DFT results

Compound; Space group; System; Functional; Remark; Result; expt.
monoclinic TaVO₅; P2₁/m, No. 11; -3% uniaxial deformation along [100]; PET-OMat-S (machine-learned potential); -; "elastic strain energy 9.604 meV/atom; uniaxial stress (tension positive) -9.970 GPa"; -
ZrGeSi4N8; Pm; -; PBEsol; -; static k value 10.4; -
tetragonal Ca₂LaGeP; P4mm, No. 99; -; SevenNet-0 (machine-learned potential); doubtful: it relaxed to a cell whose proportions differ from the given one's by over 8%; average volume per atom 33.0 Å^3/atom; -
Cd3HgO4; Pm-3m; -; PBE+U; -; density of electronic states g(E) within roughly 0.4 eV on either side of the Fermi level 0.090 states/eV per atom; -
monoclinic ordered Mg₀.₅Zn₀.₅O; Cm, No. 8; +1.5% uniaxial deformation along [100]; PET-OMAD-S (machine-learned potential); -; "elastic strain energy 0.950 meV/atom; uniaxial stress (tension positive) 1.751 GPa"; -
B2 CoFe; -; +3% uniaxial deformation along [111]; PBEsol; -; average volume per atom 11.1 Å^3/atom; unstrained CoFe (Pm-3m): volume 11.66 Å³/atom (diffraction)
hexagonal BeZnS₂; P6̄m2, No. 187; -; PBEsol; -; formation energy -0.64 eV per atom; -
triclinic NaTaOH₃; P1̄, No. 2; -; PBE; -; average volume per atom 11.8 Å^3/atom; -
hexagonal ScAgO₃; P6₃cm, No. 185; -; MACE-MPA-0 (machine-learned potential); -; formation energy -1.78 eV per atom; -
rhombohedral Ir₃Se₈; R3̄, No. 148; -; PBE; -; average volume per atom 20.3 Å^3/atom; -
cubic ordered SrZr₀.₅Hf₀.₅O₃; Fm3̄m, No. 225; -; MACE-MPA-0 (machine-learned potential); -; formation energy -3.44 eV per atom; -
monoclinic In₂AlN₂As; Pm, No. 6; biaxially strained by -0.8% in the (010) plane; r2SCAN; -; density of electronic states g(E) within roughly 0.4 eV on either side of the Fermi level 0.081 states/eV per atom; -
orthorhombic InGa₆Sb₇; Imm2, No. 44; -; PBEsol; -; "cell parameter a 4.367 angstrom; lattice constant b 30.56 angstrom; c-axis length 6.163 angstrom; ρ_calc 5.595 g/cc; mean nearest-neighbour distance 2.657 angstrom; minimum distance from Sb to its nearest neighbors 2.643 angstrom"; -
BSb; -; sheet, -1% biaxial strain in its plane; SevenNet-0 (machine-learned potential); -; lowest q = 0 optical phonon frequency ν_opt (minus sign if imaginary) -106.9 cm⁻¹; -
glaserite-type Na₂BaMgP₂O₈; P3̄m1, No. 164; -; LDA; doubtful: it includes the strain energy of another functional's geometry; formation energy -2.85 eV per atom; -
HfPtS₄; -; two-dimensional (2D) nanosheet, in-plane strain: +1.5%, biaxial; rSCAN; -; ionisation energy 6.63 eV; -
tetragonal Mg₃Ag₂P₂S; P4/mmm, No. 123; -; AM05; -; density of electronic states g(E) within roughly 0.2 eV on either side of the Fermi level 0.363 states/eV per atom; -
C40 VSi₂; -; -1.6% uniaxial deformation along [112̄0]; r2SCAN; -; average volume per atom 12.4 Å^3/atom; unstrained VSi2 (P6422): volume 12.82 Å³/atom (diffraction)
monoclinic ordered SnS₀.₂₅Se₀.₂₅Te₀.₅; P2/m, No. 10; -; PET-OMat-S (machine-learned potential); -; compression modulus 46 GPa; -
hexagonal SrEuRu₄Al₆; P6/mmm, No. 191; -; PBEsol; -; "density of electronic states g(E) within roughly 0.4 eV on either side of the Fermi level 0.986 states/eV per atom; spin polarization near the Fermi level 34.49 %; maximum local spin moment 6.492 Bohr magnetons"; -
hexagonal Ni₂Ge; P6₃/mmc, No. 194; biaxially strained by +2% in the (0001) plane; BLYP; -; average volume per atom 13.0 Å^3/atom; -
CoAl3; Pm-3m; -; r2SCAN; doubtful; mean carrier speed at the Fermi energy 5.818 10⁵ m/s; -
monoclinic Ta₃VO₁₀; Pm, No. 6; biaxially strained by -1.5% in the (001) plane; r2SCAN; -; average volume per atom 13.2 Å^3/atom; -
orthorhombic Pb₂AlNbO₆; Amm2, No. 38; -; r2SCAN; -; computed minimum direct band gap 1.624 eV; -